According to GGA-PBEsol, ScTi (P-6m2) (1 + 1 superlattice) has a V/N of 19.7 Å³ per atom.
According to r²SCAN, As1 H1 K1 Na1 (#156) (on the lattice of KNaPH) has a static relative permittivity of 10.7.
According to r²SCAN+rVV10, As4 Cs1 Mg3 Rb1 Si1 (#3) (remark: doubtful: it includes the strain energy of another functional's geometry) has a formation energy of -0.71 eV/atom.
At the PET-MAD-S 1.6 (machine-learned potential) level, Ag2 Cu2 Te4 Ti1 (#121) shows a V/N of 26.7 Å³ per atom.
According to r²SCAN, Ag2 Cs2 Mg1 Se4 Zn1 (#21) has an electron band mass of 0.30 m_0.
At the GGA-PBEsol level, Ge2 Hf1 O8 Zr1 (#8) (at 20 GPa) shows a softest optical mode frequency at q = 0 (negative if unstable) of 78.71 cm⁻¹, a one-third of the trace of the high-frequency dielectric tensor of 4.158 and a long-wavelength refractive index n∞ averaged over polarisation directions of 2.039.
At the HSE level, As1 Co4 Ge3 La2 (#38) (on the lattice of La2Co4Sb3As) (remark: doubtful: it relaxed to a cell whose proportions differ from the given one's by over 8%) shows a calculated E_gap of 0.00 eV.
At the HSE level, Bi2 O8 Sb4 Se1 (#2) (remark: without LO-TO splitting) shows an ω_max(Γ) of 740 cm⁻¹.
At the LDA level, Ir1 Mo1 Nb1 Ti1 (#216) shows a DOS near EF (about ±0.2 eV) of 0.421 states/eV per atom and a mean Fermi speed of 3.803 10⁵ m/s.
At the HSE level, Pd1 Ta2 (#139) shows a formation energy of -0.29 eV/atom.
According to HSE, chalcopyrite CuBS2 has a calculated direct band gap of 2.763 eV. In experiments on CuBS2 (I-42d), the band gap is 3.61 eV (powder, UV-Vis diffuse reflectance).
At the HSE level, Mg2MoO5 (Cmcm) shows a calculated E_gap of 3.11 eV.